DFT results

## tetragonal PbAgAs (P42/mmc)
PBEsol results
remark: without LO-TO splitting
maximum zone-center phonon frequency (no LO-TO splitting): 283 cm^-1

## wurtzite CdS
PBE results
remark: without LO-TO splitting
maximum zone-center phonon frequency (no LO-TO splitting): 282 cm^-1
experiment: CdS (F-43m): highest zone-centre phonon = 246 cm⁻¹ (film, 4.1 nm, 100 K, in situ resonant Raman)

## wurtzite MgTe, under biaxial strain of +2.4% in the (11-20) plane, other dimensions fixed
PBE results
remark: without LO-TO splitting
maximum zone-center phonon frequency (no LO-TO splitting): 241 cm^-1

## orthorhombic AlGa2Sb3 (Imm2), under uniaxial strain of +3% in the [100] direction
MACE-MPA-0 (machine-learned potential) results
remark: without LO-TO splitting
maximum zone-center phonon frequency (no LO-TO splitting): 278 cm^-1

## alpha-GeTe (R3m), -1.6% biaxial strain in the (10-10) plane
PBEsol results
remark: without LO-TO splitting
maximum zone-center phonon frequency (no LO-TO splitting): 126 cm^-1
experiment: unstrained GeTe (rhombohedral, R3m): highest zone-centre phonon = 122 cm⁻¹ (A1 mode, Raman)

## cubic ZrBaO3, at p = 4 GPa
PBEsol results
remark: without LO-TO splitting
maximum zone-center phonon frequency (no LO-TO splitting): 534 cm^-1
experiment: ZrBaO3 (cubic perovskite, Pm-3m) at ambient pressure: highest zone-centre phonon = 516 cm⁻¹ (single crystal, infrared reflectivity with Kramers-Kronig analysis)

## cubic BaSe (Fm-3m), same cell size and shape as BaS
PET-OMat-S+D3(BJ) (machine-learned potential) results
remark: without LO-TO splitting
maximum zone-center phonon frequency (no LO-TO splitting): 131 cm^-1
experiment: unstrained BaSe (Fm-3m): highest zone-centre phonon = 100 cm⁻¹ (infrared reflection TO mode)

## rhombohedral YNaF4 (R-3m), under uniaxial strain of +1% in the [0001] direction
PET-MAD-S 1.6 (machine-learned potential) results
remark: without LO-TO splitting
maximum zone-center phonon frequency (no LO-TO splitting): 451 cm^-1

## tetragonal MoTiN2 (P4/mmm)
PBEsol results
remark: without LO-TO splitting
maximum zone-center phonon frequency (no LO-TO splitting): 524 cm^-1

## SiGe (I-4m2), -2.4% biaxial strain in the (001) plane
GFN1-xTB (tight binding) results
remark: without LO-TO splitting
maximum zone-center phonon frequency (no LO-TO splitting): 450 cm^-1
experiment: Si0.5Ge0.5 (diamond-type random alloy, Fd-3m): highest zone-centre phonon = 490 cm⁻¹ (film, 300 K, Raman scattering)

## InP
MS2 results
remark: without LO-TO splitting
maximum zone-center phonon frequency (no LO-TO splitting): 303 cm^-1
experiment: highest zone-centre phonon = 308.2 cm⁻¹ (zincblende, 4.2 K, quoted from earlier work)

## cubic V2CdSe4 (Fd-3m)
MACE-MPA-0 (machine-learned potential) results
remark: without LO-TO splitting
maximum zone-center phonon frequency (no LO-TO splitting): 224 cm^-1

## rhombohedral PtRu (R-3m), -0.5% isotropic strain within the (0001) plane
r2SCAN results
remark: without LO-TO splitting
maximum zone-center phonon frequency (no LO-TO splitting): 211 cm^-1

## tetragonal Cd2PbF6 (I4/mmm)
PBEsol results
remark: doubtful; without LO-TO splitting
maximum zone-center phonon frequency (no LO-TO splitting): 414 cm^-1

## GaInPSb (Pmm2)
PBEsol results
remark: without LO-TO splitting
maximum zone-center phonon frequency (no LO-TO splitting): 299 cm^-1

## hexagonal La2O2S (P-3m1), -1.2% biaxial strain in the (11-20) plane
PBEsol results
remark: without LO-TO splitting
maximum zone-center phonon frequency (no LO-TO splitting): 412 cm^-1

## Zr2CSn MAX phase
PET-MAD-S 1.6 (machine-learned potential) results
remark: without LO-TO splitting
maximum zone-center phonon frequency (no LO-TO splitting): 542 cm^-1

## cubic InTl2LiF6 (Fm-3m), +2% [001] uniaxial strain, lateral dimensions fixed
PBE results
remark: without LO-TO splitting
maximum zone-center phonon frequency (no LO-TO splitting): 445 cm^-1

## hexagonal Ga2Sr (P6/mmm), under uniaxial strain of -3% in the [1-100] direction
r2SCAN results
remark: without LO-TO splitting
maximum zone-center phonon frequency (no LO-TO splitting): 241 cm^-1

## BiSbSe3, sheet
PET-OMat-S (machine-learned potential) results
remark: without LO-TO splitting
maximum zone-center phonon frequency (no LO-TO splitting): 193 cm^-1

## La2YLuO6 (P3m1)
PBEsol results
remark: without LO-TO splitting
maximum zone-center phonon frequency (no LO-TO splitting): 575 cm^-1

## TiO2 (anatase)
PET-OMat-S (machine-learned potential) results
remark: without LO-TO splitting
maximum zone-center phonon frequency (no LO-TO splitting): 604 cm^-1
experiment: highest zone-centre phonon = 639 cm⁻¹ (anatase, powder, Raman)

## trigonal MoRuN2 (P-3m1)
PBE results
remark: without LO-TO splitting
maximum zone-center phonon frequency (no LO-TO splitting): 506 cm^-1

## hexagonal TlSr2AsI2 (P-6m2)
PET-MAD-S 1.6 (machine-learned potential) results
remark: without LO-TO splitting
maximum zone-center phonon frequency (no LO-TO splitting): 167 cm^-1

## cubic TaAlPb2O6 (Fm-3m)
PBE results
remark: without LO-TO splitting
maximum zone-center phonon frequency (no LO-TO splitting): 792 cm^-1

## MnPt (Pm-3m)
PBEsol results
remark: not the ground state; without LO-TO splitting
maximum zone-center phonon frequency (no LO-TO splitting): 205 cm^-1

## 2H-WSe2
GFN1-xTB (tight binding) results
remark: without LO-TO splitting
maximum zone-center phonon frequency (no LO-TO splitting): 311 cm^-1
experiment: highest zone-centre phonon = 310 cm⁻¹ (resonant Raman scattering)

## PbCd2Se3 (P-3m1)
PBE results
remark: without LO-TO splitting
maximum zone-center phonon frequency (no LO-TO splitting): 152 cm^-1

## tetragonal ZnCd2S2Se (I-4m2), +1% isotropic strain within the (001) plane
r2SCAN results
remark: without LO-TO splitting
maximum zone-center phonon frequency (no LO-TO splitting): 293 cm^-1

## tetragonal Si2GeSn (P-4m2), under biaxial strain of +2% in the (001) plane, other dimensions fixed
LDA results
remark: without LO-TO splitting
maximum zone-center phonon frequency (no LO-TO splitting): 361 cm^-1

## rock-salt InN (Fm-3m), on the lattice of HfN
PBE results
remark: without LO-TO splitting
maximum zone-center phonon frequency (no LO-TO splitting): 363 cm^-1
experiment: InN (F-43m): highest zone-centre phonon = 457 cm⁻¹ (film, Raman scattering)

## Cs2NaScBr6 (Fm-3m), on the lattice of Cs2NaScI6
PBEsol results
remark: without LO-TO splitting
maximum zone-center phonon frequency (no LO-TO splitting): 213 cm^-1